PET-OMat-S (machine-learned potential) run on monoclinic AuIn2Sn2 [#15] finished: ΔHf = -0.12 eV per atom
GGA-PBEsol run on monoclinic TaNbS5 [#10] finished: ΔHf = -0.65 eV per atom
LDA run on tetragonal FeCo2Ni [#123] finished: ΔHf = -0.01 eV per atom
PET-MAD-S 1.6 (machine-learned potential) run on orthorhombic ordered Zr0.5Ti0.5Si0.5Ge0.5 [#25] finished: ΔHf = -0.56 eV per atom
GGA-PBEsol run on tetragonal HfGeO4 [#113] finished: ΔHf = -2.63 eV per atom
GGA-PBE run on Zr3Se [P6322] finished: ΔHf = -0.42 eV per atom
GGA-PBE run on monoclinic ordered Zr0.5Ti0.5GeSi [#5] finished: ΔHf = -0.48 eV per atom
GGA-PBEsol run on orthorhombic NiSBr [#59] (remark: doubtful: it includes the strain energy of another functional's geometry) finished: ΔHf = -0.46 eV per atom
r²SCAN run on trigonal Nb2N3 [#164] (remark: doubtful: it includes the strain energy of another functional's geometry) finished: ΔHf = -0.91 eV per atom
GGA-PBEsol run on orthorhombic ordered In0.75Ga0.25P0.25Sb0.75 [#38] finished: ΔHf = -0.10 eV per atom
GGA-PBEsol run on Bi2O3 [R-3c] (remark: doubtful: it includes the strain energy of another functional's geometry) finished: ΔHf = -1.21 eV per atom [experiment: Bi2O3 (monoclinic, P21/c): formation enthalpy -574 kJ/mol (298 K)]
rSCAN run on orthorhombic GeSb2SeTe3 [#44] (remark: doubtful: it includes the strain energy of another functional's geometry) finished: ΔHf = -0.05 eV per atom
GGA-PBE run on ZrO2 [Pca21] (remark: doubtful: it includes the strain energy of another functional's geometry) finished: ΔHf = -3.43 eV per atom [experiment: ZrO2 (P21/c): formation enthalpy -1101 kJ/mol (at 298.15 K)]
GGA-PBE run on Nb4CdAlC2 [P-6m2] finished: ΔHf = -0.48 eV per atom
GGA-PBE run on wurtzite InN finished: ΔHf = 0.10 eV per atom [experiment: formation enthalpy -4.8 kcal/mol (298 K)]
WC run on tetragonal PbGeO2 [#129] (remark: doubtful: it includes the strain energy of another functional's geometry) finished: ΔHf = -1.08 eV per atom
GGA-PBE run on cubic GeHfO3 [#221] finished: ΔHf = -2.09 eV per atom
r²SCAN run on η2-AlCu finished: ΔHf = -0.24 eV per atom [experiment: formation enthalpy -9.8 kcal/mol (298 K)]
GGA-PBE run on beta-Ge3N4, input structure in space group P63/m (remark: doubtful: it includes the strain energy of another functional's geometry) finished: ΔHf = 0.02 eV per atom [experiment: Ge3N4 (phase not stated): formation enthalpy -15.1 kcal/mol (298 K)]
rev-vdW-DF2 run on orthorhombic InB2N3 [#42] finished: ΔHf = -0.62 eV per atom
GGA-PBE run on trigonal FeCoO2 [#164] (remark: doubtful: it includes the strain energy of another functional's geometry) finished: ΔHf = -0.68 eV per atom
PET-OMat-S (machine-learned potential) run on In3NPAs [P3m1] finished: ΔHf = 0.03 eV per atom
GGA-PBEsol run on monoclinic LaSn2TaO6 [#12] finished: ΔHf = -2.37 eV per atom
PET-OMAD-S+D3(BJ) (machine-learned potential) run on triclinic ordered In0.5Al0.5Sb0.25P0.25As0.5 [#1], P1-type order, 67% pairs of dissimilar atoms finished: ΔHf = -0.18 eV per atom
PBE+D3(BJ) run on trigonal ordered SnPtS3.5Se0.5 [#156] finished: ΔHf = -0.45 eV per atom
GGA-PBE run on BiIn2GaO6 [R3] (remark: doubtful: it includes the strain energy of another functional's geometry) finished: ΔHf = -1.39 eV per atom
MS2 run on trigonal PdAu2InSn [#156] (remark: doubtful: it includes the strain energy of another functional's geometry) finished: ΔHf = -0.22 eV per atom
RPBE run on hexagonal In2NP [#187] (remark: doubtful: it includes the strain energy of another functional's geometry) finished: ΔHf = 0.61 eV per atom
GGA-PBEsol run on CoCuAl6 [P-6m2] (remark: doubtful: it includes the strain energy of another functional's geometry) finished: ΔHf = -0.14 eV per atom
LDA run on monoclinic ScSbSeTe2 [#12] finished: ΔHf = -0.79 eV per atom
GGA-PBE run on monoclinic LaYF6 [#10] (remark: doubtful) finished: ΔHf = -4.10 eV per atom
LDA run on hexagonal BN [#187] finished: ΔHf = -1.76 eV per atom [experiment: BN (phase not stated): formation enthalpy -252 kJ/mol (298 K)]